First-principles data

hexagonal NaCaLuH₆ in P6̄, -0.5% biaxial strain in the (0001) plane | AK13 | calculated band gap 4.99 eV
Ta4NiCo in I422 | HSE06 | calculated band gap 0.00 eV
Mg5C in R-3m | rVV10 | calculated band gap 0.00 eV
BaAl2O4 in Ama2 | DD-RSH-CAM | calculated band gap 7.77 eV; vs experiment: BaAl2O4 (P63): optical gap 6.5 eV (roughly, at 10 K, by ultraviolet excitation spectroscopy, on a powder)